B1WC gives AlAsO₄ [F4̄3m] an average volume per atom of 20 Å^3/atom. As measured, AlAsO4 (P3121) has a volume of 13.61 Å³/atom (173 K, diffraction).
DFT-r2SCAN gives BeMg₂ZnTe₄ [P4̄2m] a direction-averaged optical dielectric constant of 6.102, a static refractive index n(0) averaged over directions of 2.470 and an extraordinary minus ordinary refractive index of -0.028.
MACE-MPA-0 (machine-learned potential) predicts that Mn₂FeCoNi₈ [Fmmm] (remark: not the ground state) has a bulk modulus K of 167 GPa.
DFT-HSE06 predicts that Lu4S4TeSe [C2/m] has a calculated direct gap Eg,dir of 2.877 eV.
vdW-DF-cx gives LaYGeMoO₈ [I4̄] a hole effective mass (harmonic mean over directions) of 2.694 m₀.
DFT-r2SCAN predicts that BaPt₂Zn₄ [I4/mmm] has a ρ of 10.70 g cm⁻³, a mean NN distance of 2.634 Å, a lattice parameter along the a axis of 6.667 Å, a cell parameter along the c axis of 5.508 Å and a ⟨dNN⟩ (Zn site, 11-fold coordination) of 2.877 Å.
DFT-HSE06 predicts that otavite (CdCO3) [R-3c] (at 3 GPa) has a calculated electronic band gap of 4.6 eV.
DFT (LDA) predicts that Ca₂SrO₃ [P3̄m1] has a hole effective mass (harmonic mean over directions) of 0.805 m₀, a GH of 76.73 GPa, a Young's modulus (Voigt–Reuss–Hill average) of 189.6 GPa, a stiffness matrix element C11 of 215.4 GPa and a stiffness matrix element C12 of 67.76 GPa.
SevenNet-l3i5 (machine-learned potential) predicts that Sc₄Ir₃ [R3̄m] has a heat of formation of -0.9 eV per atom.
DFT-PBEsol predicts that NiIn2SnBi [P3m1] has a stiffness matrix element C33 of 75.07 GPa, a stiffness matrix element C44 of 34.74 GPa, a Voigt-Reuss-Hill Poisson ratio ν_VRH of 0.353, a vL (polycrystal) of 3.172 km s⁻¹, a transverse acoustic velocity vT in polycrystalline form of 1.511 km s⁻¹ and a Debye temperature derived from elastic moduli of 175.1 K.
r2SCAN+D3(BJ)-ATM predicts that Na2S [Pnma] has an average volume per atom of 21 Å^3/atom. Measurements on Na2S (Fm-3m) find a volume of 23.39 Å³/atom (diffraction).
DFT-HSE06 gives Cd2Nb2S7 [C2/m] a calculated electronic band gap of 1.2 eV.